DFT results

With HSE, we obtain for La$_{2}$InSn$_{3}$Al$_{4}$ (space group Amm2, orthorhombic) a calculated band gap of 0.00 eV.
With HISS, we obtain for ScAgGa (space group P$\bar{6}$m2, hexagonal) (uniaxial strain ε = +1.5% along [1$\bar{1}$00]) a calculated band gap of 0.00 eV.
Calculations on CuAgHgSiSeTe$_{3}$ (space group P1, triclinic) with HSEsol yield a calculated band gap of 0.60 eV.
Calculations on Nb$_{5}$Ge (space group P2/m, monoclinic) with HSE yield a calculated band gap of 0.00 eV.
With HISS, we obtain for TaAsSe (space group Pbcm, orthorhombic) a calculated band gap of 0.00 eV.
With r²SCAN, we obtain for NiAs-type aluminum monophosphide (at a pressure of 8 GPa) a calculated band gap of 0.00 eV. In the lab, AlP (F-43m) at ambient pressure shows a band gap of 2.45 eV (300 K, indirect absorption edge).
With GGA-PBEsol, we obtain for ZrCu$_{2}$ (space group Cmcm, orthorhombic) a calculated band gap of 0.00 eV.
With HSE03+SOC, we obtain for La$_{2}$BCl (space group R$\bar{3}$m, rhombohedral) a calculated band gap of 0.00 eV.
With HISS, we obtain for Mg$_{8}$Cu$_{2}$AlZn (space group P422, tetragonal) a calculated band gap of 0.00 eV.
Calculations on ordered Ti$_{2}$Se$_{0.5}$S$_{0.5}$ (space group P$\bar{6}$m2, hexagonal) with HSE yield a calculated band gap of 0.00 eV.
Calculations on Sc$_{2}$SnC (space group R$\bar{3}$m, rhombohedral) with r²SCAN yield a calculated band gap of 0.00 eV.
Calculations on InAl$_{3}$N$_{3}$P (space group Pm, monoclinic) (biaxially strained by -1.5% in the (001) plane) with r2SCANh yield a calculated band gap of 0.71 eV.
Calculations on Ag2CdSnTe4 (space group I-42m) with WC yield a calculated band gap of 0.00 eV.
With HSE, we obtain for V3Se (space group Pm-3n) a calculated band gap of 0.00 eV.
With HSE, we obtain for Mo$_{6}$GaSb (space group Pm$\bar{3}$, cubic) a calculated band gap of 0.00 eV.
With HSE12s+SOC, we obtain for TaAl (space group P-6m2) a calculated band gap of 0.00 eV. When TaAl (phase not stated) is measured, the band gap is 0 eV (metallic, no gap).
Calculations on BaLu2O4 (space group Fd-3m) with r2SCAN+D3(BJ)-ATM yield a calculated band gap of 3.38 eV.
Calculations on TaGa$_{2}$Co (space group F222, orthorhombic) with optB88-vdW yield a calculated band gap of 0.00 eV.
Calculations on Sc$_{3}$GaC (space group P6$_{3}$/mmc, hexagonal) (fixed Sc$_{3}$GaO cell) with HSE yield a calculated band gap of 0.00 eV.
With GGA-PBEsol, we obtain for ordered V$_{2}$Si$_{0.25}$Ge$_{0.75}$ (space group P422, tetragonal) (fixed Mo$_{8}$SiGe$_{3}$ cell) a calculated band gap of 0.00 eV.
With r²SCAN, we obtain for Na3As-type trisodium antimonide a calculated band gap of 0.98 eV. In the lab, it shows a band gap of 1.1 eV (α).
With r²SCAN, we obtain for Fe3PdO (space group Pm-3m) a calculated band gap of 0.00 eV.
Calculations on CrMo3Ru2 (space group R-3m) (+2.4% biaxial strain in the (11-20) plane) with HISS yield a calculated band gap of 0.00 eV.
With GGA-PBEsol, we obtain for Al$_{2}$B$_{3}$N$_{5}$ (space group Imm2, orthorhombic) (at a pressure of 6 GPa) a calculated band gap of 2.87 eV.